DFT results

PBEsol gives β-K2SO4-type thallous selenate (remark: it relaxed far from the starting structure) a C33 of 35.2 GPa, a C44 of 4.7 GPa and a C66 of 6.3 GPa.
LDA predicts that trinickel tellurate (space group R3) has a Ni spin moment of 1.36 μ_B. Experiment gives it an ordered moment of 1.93 μB (for Ni, 1.5 K, neutron powder diffraction).